When PdCs₂F₃Cl (#38) is calculated with HSE, the calculated smallest direct gap is 3.911 eV.

When unstrained ScCuO2 (3-layer polytype, R-3m) is measured, the optical gap is 3.88 eV (powder, UV-vis absorption spectra). We ran r²SCAN on 2H-ScCuO2 (P63/mmc) (+1.5% shear strain between [11-20] and [1-100]) and found that its calculated smallest direct gap is 2.621 eV.

When Li₆PO₅I (#216) (+1% isotropic strain within the (001) plane) is calculated with LDA, the calculated smallest direct gap is 5.225 eV.

When AlCsAsH (#156) (+1.6% isotropic strain within the (0001) plane) is calculated with GW (G₀W₀@PBE), the calculated smallest direct gap is 2.506 eV.

We ran GW (G₀W₀@r2SCAN) on Zr₃SnPb₂O₉ (#65) and found that its calculated smallest direct gap is 2.858 eV and its median energy of the optical transitions is 6.474 eV.

In the lab, AgAlTe2 (chalcopyrite, I-42d) shows a band gap of 2.35 eV. We ran WC on silver aluminium telluride (#33) and found that its calculated smallest direct gap is 1.220 eV.

When C₈H₇BrO₂ (#2) (+2% isotropic strain within the (001) plane) is calculated with TPSSh, the calculated smallest direct gap is 3.266 eV.

When KLiSn4Cl10 (I422) (at 3 GPa) is calculated with HSE06@PBE, the calculated smallest direct gap is 3.619 eV.

We ran GFN1-xTB (tight binding) on GaB₇N₈ (#44) and found that its calculated smallest direct gap is 1.369 eV.

When AsS (C2/c) (at 3 GPa) is calculated with GW (G₀W₀@r2SCAN), the calculated smallest direct gap is 1.892 eV.

When CdLaCsSe₃ (#63) is calculated with GGA-PBEsol, the calculated smallest direct gap is 2.058 eV.

We ran SOGGA11-X on CdInGaGeN4 (I-4) (-3% uniaxial strain along [100]) and found that its calculated smallest direct gap is 3.642 eV.

We ran SCAN0 on C₁₀H₁₈Br₂N₄S₂Sn (#2) (pressurized to 3 GPa) and found that its calculated smallest direct gap is 5.499 eV.

When Hg₃Mg₂BaO₆ (#12) is calculated with GW (G₀W₀@PBE), the calculated smallest direct gap is 3.296 eV.

When C₄H₁₀Cl₂N₁₀Zn (#15) (pressurized to 8 GPa) is calculated with HISS, the calculated smallest direct gap is 6.370 eV.

When Ga2Te5 (I4/m) is measured, the smallest direct gap is 1.36 eV (film, optical absorption corrected for scattering). We ran r2SCANh on digallium pentatelluride (#36) (uniaxial strain ∥ [100]: +0.8%) and found that its calculated smallest direct gap is 1.414 eV.

We ran r²SCAN on Al₄In₂PSb₅ (#156) (remark: doubtful: the gap is so narrow that the bands may be crossed or inverted) and found that its calculated smallest direct gap is 0.062 eV.

When ordered Rb₁.₅K₀.₅MgPb (#6) is calculated with HSE (remark: doubtful: the gap is so narrow that the bands may be crossed or inverted), the calculated smallest direct gap is 0.390 eV.

When Ba2Ag2S2Se (C2/m) is calculated with HSE, the calculated smallest direct gap is 2.098 eV.

When unstrained Al2O3 (R-3c) is measured, the band gap is 9.0 eV. When θ-aluminium oxide (uniaxial strain ∥ [100]: +1.2%) is calculated with r²SCAN, the calculated smallest direct gap is 5.813 eV.

We ran RS-DDH on Al₂Mg₂O₅ (#194) and found that its calculated smallest direct gap is 6.749 eV and its median energy of the optical transitions is 14.93 eV.

We ran GW (G₀W₀@HSE06) on MoW₂Se₆ (#187) (+0.75% isotropic strain within the (0001) plane) and found that its calculated smallest direct gap is 1.915 eV.

When InLuO₃ (#36) is calculated with rev-vdW-DF2, the calculated smallest direct gap is 1.415 eV.

When Zr₂HfSe₆ (#163) (-1% isotropic strain within the (0001) plane) is calculated with LDA, the calculated smallest direct gap is 0.911 eV.